First-principles data

* zinc blende aluminum phosphide: HSE06+SOC calculated E_g^dir 3.990 eV; vs experiment: smallest direct gap = 3.62 eV
* silver boride AgB in P63/mmc, no. 194: PBEsol mean atomic volume 12.4 A^3/atom
* Mg6SiSnGe in Imm2, no. 44, under biaxial strain of +2.4% in the (010) plane, other dimensions fixed: HSEsol (remark: doubtful: the step to a band edge, which was taken from another method's bands, may not hold here) calculated energy gap 0.28 eV
* lanthanum bismuth aluminum oxide LaBiAl2O6 in I-42m, no. 121, +0.75% uniaxial deformation along [100]: LDA m_e* 0.27 m0
* ruthenium cobalt silicide RuCoSi4 in R-3m, no. 166: PBEsol mean atomic volume 13.6 A^3/atom
* Mg-Pd-Zn compound MgPdZn2 in Fm-3m, no. 225: PBE mean atomic volume 15.3 A^3/atom
* magnesium zinc telluride Mg2Zn3Te5 in R3m, no. 160: MACE-MPA-0 (machine-learned potential) mean atomic volume 31.8 A^3/atom
* AgCu2Br3 in Cmcm: PBEsol mean atomic volume 24.9 A^3/atom
* TiCu in P4/nmm, -4.5% biaxial strain in the (001) plane: EAM (force field) mean atomic volume 14.6 A^3/atom; vs experiment: unstrained TiCu (P4/nmm): volume = 14.22 Å³/atom (diffraction)
* SnSiO4 in Cmmm, no. 65, +0.8% uniaxial deformation along [100]: PBEsol calculated energy gap 2.00 eV
* NbHfSe2Te2 in P2/m, no. 10: r2SCAN+rVV10 electronic density of states near the Fermi level (within about 0.2 eV) 0.536 states/eV per atom
* WMoS4 in P-6m2: rev-vdW-DF2 (remark: without LO-TO splitting) top zone-centre optical mode 465 cm-1
* Ge2SiN4 in Pm, no. 6: PET-OMat-S (machine-learned potential) mean atomic volume 12.0 A^3/atom
* Sn3GeO8 in Pmmm, no. 47: rigid-ion Morse (force field) mean atomic volume 11.3 A^3/atom
* Co2Ni3Si10 in Immm, -1% biaxial strain in the (001) plane: PBEsol largest Ni–ligand distance in the first coordination shell 2.357 Å, ε_⊥ (normal to the (001) plane) 0.712 %
* B2 CoFe in Pm-3m, -3.6% biaxial strain in the (001) plane, other dimensions held: PET-OMat-S (machine-learned potential) (remark: without LO-TO splitting) top zone-centre optical mode 278 cm-1